Computed values

| Crystal | Symmetry | Case | Method | Remark | Result | measured |
|---|---|---|---|---|---|---|
| Ge2Bi2Te5 | Cm | - | HSE06 | - | volume 33.0 Å³/atom | - |
| YRu3Si2 | P6/mmm | biaxially strained by -1% in the (10-10) plane | r2SCAN | - | computed band gap 0.00 eV | - |
| Ag6Si2O7 (silver disilicate) | P2/c | -1.5% [010] uniaxial strain | r2SCAN | - | lattice constant a 7.990 Å; lattice constant b 5.208 Å; lattice constant c 10.64 Å; density 6.754 g/cm³; mean distance to the nearest neighbour 1.875 Å; shortest distance from Ag to its first shell of neighbours 2.180 Å | unstrained Ag6Si2O7 (monoclinic, P2/c): density = 6.58 g/cm³ (single crystal) |
| kotulskite (palladium monotelluride) | P6_3/mmc | strained +1.5% in shear between [1-100] and [0001] | SevenNet-0 (machine-learned potential) | - | lowest optical phonon at the zone centre (negative if imaginary) 46.17 cm⁻¹ | - |
| Na2Cu3O4 | Immm | - | r2SCAN | - | density of states within about 0.2 eV of the Fermi level 0.519 states/eV per atom | - |
| ordered In0.75Ga0.25Te | - | nanosheet | LDA | - | hole mass (harmonic mean over directions) 2.439 m_e | - |
| HfPtO4 | Cmmm | initial structure: P2/m | r²SCAN+rVV10 | doubtful: it includes the strain energy of another functional's geometry | energy relative to the I41md structure -19.03 meV/atom | - |
| C17H22B10 | P-1 | - | rVV10 | doubtful | volume 9.0 Å³/atom | volume = 9.63 Å³/atom (293 K, diffraction) |
| FeNi | P4/mmm | keeping the FePt lattice | r²SCAN-L | - | net magnetic moment 1.78 μB/atom | unstrained Fe0.5Ni0.5 (alloy, Fm-3m): saturation moment per atom = 1.56 μB (single crystal, 300 K, disordered, volume magnetization) |
| C18H16N2O4 | P-1 | - | HSE06+D3 | - | volume 9.5 Å³/atom | volume = 9.92 Å³/atom (293 K, diffraction) |
| Nb4W5 | I4/mmm | +3.6% uniaxial strain along [110], other dimensions held | HSE03 | - | density of states within about 0.2 eV of the Fermi level 0.558 states/eV per atom | - |
| C4O2Se4 | P2_1/c | (010)-plane biaxial strain: +1.5%, cell clamped out of plane | rVV10 | - | energy relative to the unstrained cell 1.267 meV/atom; mean in-plane stress, positive in tension 0.668 GPa | - |
| MnPt2Ni3 | Pmmm | at 4 GPa | PBEsol+DMFT | - | largest lasting moment of a d shell in the paramagnet 3.380 μB; largest instantaneous moment of a d shell 3.583 μB | - |
| Be3N2 (triberyllium dinitride) | P6_3/mmc | - | HSE06 | - | lattice constant a 2.830 Å; lattice constant c 9.701 Å; density 2.717 g/cm³; mean distance to the nearest neighbour 1.681 Å; shortest distance from N to its first shell of neighbours 1.634 Å; longest distance from N to its first shell of neighbours 1.801 Å | a = 2.841, c = 9.693 Å (diffraction), density = 2.71 g/cm³ (β, hexagonal, theoretical density) |
| UAgAl | P63/mmc | - | LDA | doubtful: it includes the strain energy of another functional's geometry | formation energy 0.12 eV/atom | - |
| C2H5F6N2Bi | P2_1/c | - | PET-MAD-S 1.6+D3(BJ) (machine-learned potential) | without LO-TO splitting | highest zone-center phonon frequency 3404 cm-1 | - |